Computed values

NiPt2 (space group R-3m, no. 166) by r2SCAN -> modulus of rigidity 81 GPa, Young's modulus E 217 GPa
KGdRu3GeSi2 (space group P4/nmm, no. 129) by r2SCAN -> calculated density 5.93 g/cm^3, E_coh 5.28 eV/atom, total density of states (TDOS) at EF 0.284 per eV per atom
Pd3CuS (space group Cc, no. 9) by r2SCAN -> calculated density 9.59 g/cm^3, energy above the convex hull of competing phases 60 meV per atom, E_coh 4.02 eV/atom, total density of states (TDOS) at EF 0.43 per eV per atom
In2SiF6 (space group Fm-3m) by r2SCAN -> B0 24 GPa
Ga15ReN16 (space group I-43m, no. 217) by r2SCANh -> E_f -0.50 eV/atom
NaBiTe2 (space group Fd-3m, no. 227) by HSE06 with spin-orbit coupling -> minimum direct gap minus fundamental gap from HSE06 with spin-orbit coupling 0.29 eV, spin–orbit lowering of the HSE06 gap Eg 0.84 eV
Tb2Ge2O7 (space group Fd-3m) by an optimally tuned hybrid (PBE-based) (remark: 4f levels left out) -> computed Eg^dir − Eg (optimally tuned hybrid) 0.14 eV, tuned short-range exact-exchange mixing parameter 26.3 %, ⟨r²⟩ − ⟨r⟩² of the Wannier function used for tuning 1.06 Å²
Tl2ThTe3 (space group Pnma, no. 62), (1 0 0) facet by r2SCAN+rVV10 -> adsorption energy of H2O calculated with this run's functional -0.41 eV
NaLi3MoO5 (space group P-1, no. 2), (0 1 0) facet by r2SCAN+U -> surface energy per unit area 0.51 J m-2
Co5Ni2Pt5 (space group P4/mmm, no. 123) by r2SCAN -> maximum atomic magnetic moment μ_max 2.19 μB, spontaneous magnetization 1.02 T, absolute DOS spin polarization at EF 65 %, energy of the lowest non-ferromagnetic order relative to the ferromagnetic state 18 meV per magnetic atom
KMnO2 (space group Cmcm) by r2SCAN+U -> average volume per atom 17.2 Å^3/atom
Pt3In (space group I4/mmm), no spin by r2SCAN -> average volume per atom 16.3 Å^3/atom; vs experimental value: Pt3In (Pm-3m): volume 15.86 Å³/atom (diffraction)
PbMg8Si7F48 (space group R-3, no. 148) by r2SCAN -> E_f -3.50 eV/atom
moly disulfide (space group P-6m2, no. 187) by r2SCAN+rVV10 -> calculated density 4.49 g/cm^3, energy above the convex hull of competing phases 25 meV per atom, E_coh 5.00 eV/atom; vs experimental value: MoS2 (P63/mmc): cohesive energy 5.13 eV per atom (heats of formation); MoS2 (molybdenite, P63/mmc): density 4.9982 g/cm³ (299 K, X-ray diffraction)
AgZn2AlTeS3 (space group Pmn21) by HSE06 -> computed band-gap energy 2.81 eV
ordered Cd0.75Zn0.25O (space group Pmn21, no. 31) by the study of doping limits (r2SCAN, against HSE06's band edges) -> n-type doping limit (E_CBM − EF) -2.29 eV, p-type pinning level E_pin − E_VBM 0.36 eV
silicon(IV) selenide (space group P2/c, no. 13) by r2SCAN+rVV10 -> magnetic moment per atom 0.00 μ_B/atom
TiWO5 (space group Pnma, no. 62) by r2SCAN+U -> E_f -2.62 eV/atom
TmAgS2 (space group I41md, no. 109) by a search for surface states (r2SCAN) (remark: a learned potential puts a cut that couldn't be used 0.08 J/m² lower; 4f levels left out) -> semilocal-DFT surface bandgap 1.24 eV
CsTlTi2O5 (space group P21/c, no. 14) by r2SCAN -> magnetic moment per atom 0.00 μ_B/atom
Si6C6H7 (space group Cm) by evGW0 from r2SCAN -> minimum direct band gap (evGW0) 4.28 eV
CsMo35Sb14P28 (space group P-6, no. 174) by r2SCAN+rVV10 -> calculated density 6.74 g/cm^3, energy above the convex hull of competing phases 51 meV per atom, E_coh 4.97 eV/atom, total density of states (TDOS) at EF 0.50 per eV per atom
SbAsOSeS (space group P21/c) by r2SCAN+D4 -> calculated density 4.82 g/cm^3, energy above the convex hull of competing phases 35 meV per atom
Na7O2(PO4) (space group Pna21, no. 33) by r2SCAN -> average volume per atom 13.5 Å^3/atom